DFT results

monoclinic GeSi₂N₄ (space group Pm, #6), biaxially strained by +1.6% in the (001) plane / GFN1-xTB (tight binding) / computed bandgap energy 3.63 eV
hexagonal Hg₂Th (space group P6₃/mmc, #194), -3.6% (101̄0) biaxial strain, out-of-plane dimension fixed / optB88-vdW / computed bandgap energy 0.00 eV
monoclinic Sn₃CuAu₂ (space group C2/m, #12) / DFT-PBE / computed bandgap energy 0.00 eV
rock-salt cadmium(II) sulfide / PBE+D2 / computed bandgap energy 0.22 eV; vs measured: CdS (wurtzite, P63mc): band gap = 2.42 eV (at Γ)
SnSi2Ge3 (space group I-4m2), -1.5% biaxial strain in the (001) plane / PBE0 / computed bandgap energy 1.43 eV
rhombohedral ZrTi₂BaO₆ (space group R32, #155), pressure: 6 GPa / DFT-PBEsol / computed bandgap energy 0.00 eV
luzonite Ga₃AlAs₄ (space group P4̄3m, #215) / HSE06@PBE / computed bandgap energy 1.54 eV; vs measured: Ga0.75Al0.25As (alloy, F-43m): band gap = 1.81 eV (film, 300 K, direct, reflectivity)
trigonal NbTaSrBa₃S₉ (space group P3m1, #156) / HSE06@PBE / computed bandgap energy 1.48 eV
tetragonal CdSnO₂ (space group P4mm, #99) / HSE06@PBE / computed bandgap energy 1.01 eV
rhombohedral Hf₂NP (space group R3̄m, #166) / r²SCAN+rVV10 / computed bandgap energy 0.00 eV
GaAl2N3 (space group P3m1), +1% uniaxial strain along [0001] / HSE06@PBE / computed bandgap energy 4.24 eV; vs measured: GaAl2N3 (alloy, P63mc): band gap = 4.87 eV (film, optical transmittance and reflectance)
tetragonal Hf₂CaSrO₆ (space group P4/mmm, #123), pressure: 3 GPa / PBE0 / computed bandgap energy 6.01 eV
trigonal GaB₂N₂P (space group P3m1, #156) / DFT-PBE / computed bandgap energy 0.76 eV
MoWN2 (space group P-3m1), -3.6% uniaxial strain along [0001] / DFT-PBE / computed bandgap energy 0.00 eV
HfSi2N4 (space group Cc) / DFT-r2SCAN / computed bandgap energy 2.30 eV
monoclinic NiPd₂PtSi₄ (space group Pm, #6), biaxially strained by +3% in the (001) plane / DFT-PBE / computed bandgap energy 0.00 eV
tetragonal InSc₂YN₄ (space group I4̄m2, #119), biaxially strained by -1.2% in the (110) plane / vdW-DF / computed bandgap energy 0.81 eV
alpha-HMnO₂, relaxed from Pnma / DFT-PBEsol (remark: not the ground state) / computed bandgap energy 0.00 eV
trigonal zinc tin diarsenide (ZnSnAs₂) (space group P3m1, #156) / PBE0 / computed bandgap energy 0.52 eV; vs measured: ZnSnAs2 (I-42d): band gap = 0.73 eV
Cu3Au-type ZnPt₃ / DFT (LDA) / computed bandgap energy 0.00 eV
elpasolite Cs2NaBiF6 (space group Fm-3m), on the lattice of Cs2NaYF6 / DFT-PBE / computed bandgap energy 5.06 eV
LiAlTe2 (space group R-3m) / DFT-r2SCAN / computed bandgap energy 0.47 eV
trigonal Al₃PAs₂ (space group P3m1, #156), keeping the Ga₃PAs₂ lattice / MS2 / computed bandgap energy 1.70 eV
GaSBr, nanosheet / PBE0@PBE / computed bandgap energy 3.06 eV